First-principles data

crystal  space group  method  result  measured
SnGeBr4  Pnna  r2SCAN+rVV10  density 4.21 g/cm³; cohesive energy 2.88 eV/atom  -
SbF3  C2/m, #12  r2SCAN+rVV10  volume 16 Å³/atom  SbF3 (Ama2): volume 16.76 Å³/atom (diffraction)